Simulation summary

- HfTaNbC3 [Imm2]: WC DOS near E_F (about ±0.2 eV) 0.295 states/eV per atom
- SnSi2Ge3(0 1 0) surface [Imm2], film thickness: 18.2 Å, termination: H: SevenNet-l3i5 (machine-learned potential) excess energy per unit surface area vs. the bulk and free H2 molecules 0.299 J/m2
- Li4Mg8GaAg3 [Pm-3m]: PET-MAD-S 1.6 (machine-learned potential) shear sound speed (polycrystalline) 2.986 km/s, Debye temperature derived from elastic moduli 375.1 K
- CoNiSi4 [R-3m], neutral Co interstitial, 24-atom cell, from the pure elements: GGA-PBEsol defect formation enthalpy ΔH_f 0.03 eV
- Al6PSb2As3 [Pm]: PET-OMat-S (machine-learned potential) average volume per atom 25.2 Å3/atom
- stishovite (silicon(IV) oxide), (1 0 0) surface, film 8.4 angstroms in thickness: vdW-DF-cx theoretical minimum direct energy gap 4.779 eV [measured: bulk SiO2 (P42/mnm): optical gap 8.75 eV (single crystal, 290 K, optical absorption threshold)]
- Ag2TaSbO6 [R-3]: MS2 (remark: doubtful: it includes the strain energy of another functional's geometry) enthalpy of mixing ΔH_mix from the R-3c end members AgTaO3 and AgSbO3 -13.38 meV/atom
- beta-HGaO2: GGA-PBE formation energy -1.53 eV/atom [measured: HGaO2 (Pnma): formation enthalpy -705.1 kJ/mol (powder, from solubility measurements and heat-capacity entropy)]
- tungstia [P-1]: LDA theoretical max. energy gap near E_F 1.177 eV, theoretical energy gap between occupied and unoccupied states 1.177 eV [measured: WO3 (monoclinic, P21/c): band gap 2.8 eV]
- Ni2SbAs(11-20) surface [P-6m2], film 5.6 angstroms in thickness: LDA (remark: doubtful: it includes the strain energy of another functional's geometry) surface energy 1.34 J/m2
- WMoSi4 [C2/m], (100) surface, 15.8 Å film: WC (remark: doubtful: it includes the strain energy of another functional's geometry) surface energy 2.62 J/m2
- alpha-quartz GeO2 [P3221], (0001) surface, 9.5 Å film: rigid-ion Morse (force field) surface energy 1.22 J/m2
- stannous sulfide(0 1 0) surface [Pnma], film 8.0 angstroms in thickness: GGA-PBE electron affinity χ 3.99 eV [measured: SnS (Pnma): electron affinity 3.65 eV (single crystal, 300 K, XPS and IPES)]
- Ba3ZnP2S(1 1 0) surface [P4/mmm], film 13.2 angstroms in thickness: GGA-PBEsol (remark: doubtful: it includes the strain energy of another functional's geometry) surface energy 0.44 J/m2
- cadmium dichloride [R-3m], nanosheet, 3L: PBE+D3 theoretical VBM–CBM gap 3.62 eV [measured: bulk CdCl2 (R-3m): band gap 6.4 eV (single crystal, near-normal-incidence reflectance)]
- MoAsF [R3m]: r²SCAN (remark: doubtful) m_h* (harmonic average over directions) 1.630 m_e
- 1H-CaAlSi(11-20) surface, film 10.5 angstroms in thickness: r²SCAN vacuum work function 4.18 eV
- BeZrB [P-6m2], Zr-site Sc (Sc_Zr), 1 of 8 replaced: GGA-PBEsol substitutional energy 0.88 eV
- cadmium(II) selenide, (10-10) surface slab, slab thickness of about 11 Å: GGA-PBEsol electron affinity χ 4.55 eV
- stumpflite (PtSb): vdW-DF-C09 (remark: doubtful: it includes the strain energy of another functional's geometry) formation energy -0.25 eV/atom [measured: formation enthalpy -105 kJ/mol (298.15 K, direct synthesis calorimetry)]
- cubic boron monoarsenide(1 1 0) surface [F-43m], film 20.4 angstroms in thickness: HSE valence band maximum below the vacuum level 5.50 eV
- Sc3In2N5 [C2/m]: GGA-PBEsol softest optical mode frequency at q = 0 (negative if unstable) 113.3 1/cm
- B3Al2As5(1 0 0) surface [C2], film 8.2 angstroms in thickness: GGA-PBE surface energy 1.26 J/m2
- β-Si3N4 [P63/m], (0001) surface, 7.3 Å film: HSE06@PBE valence band maximum below the vacuum level 6.69 eV
- In3Sb [Pm-3m]: LDA cell parameter a 4.670 Å
- Sn2SSe3 [P3m1], Sn-site Nb (Nb_Sn) (next to 6 Se), 1 of 8 replaced: PBE+D3(BJ) cell parameter a 3.792 Å, lattice parameter c 11.73 Å, average of the 6 shortest interatomic distances from the doping site 2.610 Å, relative change in volume per atom -1.897 %
- Cs2LiGaH4F2 [C2/m], Ga-site Sn (Sn_Ga), 1 of 4 replaced: GGA-PBEsol cell parameter a 10.77 Å, b 6.047 Å, lattice parameter c 5.073 Å, average of the 4 shortest interatomic distances from the doping site 1.976 Å, relative change in volume per atom 4.284 %
- In2PAs(1 1 0) surface [I-42d], film 17.2 angstroms in thickness: HSE06+D3(BJ) electron affinity χ 4.18 eV
- HfSnSSe3 [P3m1], neutral Sn-on-Se antisite (Sn_Se) (site 2 of 3), supercell size: 24 atoms: PBE+D3(BJ) mean radial shift ⟨Δr⟩ of the defect's first neighbours (negative if inward) 0.039 Å, maximum host-atom displacement 0.163 Å
- ScHfSi(11-20) surface [P63/mmc], film 4.7 angstroms in thickness: optB88-vdW (remark: doubtful: it includes the strain energy of another functional's geometry) surface energy 1.43 J/m2
- Pd2GeSi(1 0 0) surface [Pmn21], film 7.0 angstroms in thickness: revPBE DOS near E_F (about ±0.2 eV) 0.345 states/eV per atom
- Ta5MoC6 [C2/m]: PET-OMat-S (machine-learned potential) VRH shear modulus G 182.9 GPa, VRH-averaged elastic modulus E 460.0 GPa, polycrystalline Poisson's ratio ν (Hill average) 0.257, speed of sound (longitudinal, polycrystalline) 6.471 km/s, shear sound speed (polycrystalline) 3.699 km/s, Debye temperature derived from elastic moduli 548.5 K